Experiment gives NaFeO2 (Pna21) a volume of 13.60 Å³/atom (diffraction). r2SCAN meta-GGA predicts that sodium ferrite [Fd-3m] has a volume of 18 Å³ per atom.
Experimentally, NaAg3O2 (Ibam) has a volume of 16.00 Å³/atom (diffraction). r2SCAN meta-GGA predicts that NaAg3O2 [Ibam] has a volume of 16 Å³ per atom.
DFT (PBE) predicts that Mo(OH)3 [P-1] has a volume of 8 Å³ per atom.
r2SCAN+U gives K5Co2Fe3O10 [P4] a volume of 15 Å³ per atom.
DFT (PBEsol) predicts that BaMg2Cd2Te5 [P-4m2] has a volume of 34 Å³ per atom.
r2SCAN meta-GGA gives Na2BeSi [Cmcm] a volume of 21 Å³ per atom.
r2SCAN+rVV10 predicts that Pb3C12ClF5 [P1] has a volume of 13 Å³ per atom.
Measurements on La2O2Te (I4/mmm) find a volume of 22.26 Å³/atom (diffraction). r2SCAN meta-GGA predicts that lanthanum oxytelluride [P-3m1] has a volume of 23 Å³ per atom.
r2SCAN meta-GGA predicts that PdTeSe [P3m1] has a volume of 23 Å³ per atom.
In experiments on BaZrO3 (Pm-3m), the volume is 14.73 Å³/atom (diffraction). r2SCAN meta-GGA predicts that barium zirconate [Pnma] has a volume of 16 Å³ per atom.
When VO (Fm-3m) is measured, the volume is 8.74 Å³/atom (diffraction). r2SCAN meta-GGA predicts that vanadium monoxide [C2/m] has a volume of 10 Å³ per atom.
Experimentally, LaSiBO5 (P3121) has a volume of 11.43 Å³/atom (diffraction). r2SCAN meta-GGA predicts that LaSiBO5 [P3121] has a volume of 11 Å³ per atom.
Measurements on Na4TeO5 (P-1) find a volume of 11.88 Å³/atom (diffraction). DFT (PBE) gives Na4TeO5 [C2/c] a volume of 14 Å³ per atom.
r2SCAN+D4 gives Sb2Te2S [R-3m] a volume of 30 Å³ per atom.
r2SCAN0 gives Fr2KYCl6 [Fm-3m] a volume of 35 Å³ per atom.
r2SCAN meta-GGA predicts that EuBeCl4 [I41/a] has a volume of 23 Å³ per atom.
HSEsol predicts that Cs2AgCl4 [Cmmm] has a volume of 32 Å³ per atom.
r2SCAN meta-GGA predicts that Lu2ZrO3F4 [Aem2] has a volume of 11 Å³ per atom.
r2SCAN meta-GGA gives Mn2CoSb [Imm2] a volume of 15 Å³ per atom.
Measurements on KCoO2 (P4/nmm) find a volume of 14.36 Å³/atom (diffraction). r2SCAN meta-GGA predicts that KCoO2 [I-42d] has a volume of 15 Å³ per atom.
r2SCAN meta-GGA predicts that RbNaPdH2 [I4mm] has a volume of 20 Å³ per atom.
r2SCAN meta-GGA gives MnFe3O8 [C2/m] a volume of 9 Å³ per atom.
r2SCAN meta-GGA gives URhPdGaGe [P4/nmm] a volume of 18 Å³ per atom.
In experiments on CuCr2S4 (Fd-3m), the volume is 16.88 Å³/atom (diffraction). DFT (PBE) predicts that CuCr2S4 [Fd-3m] has a volume of 17 Å³ per atom.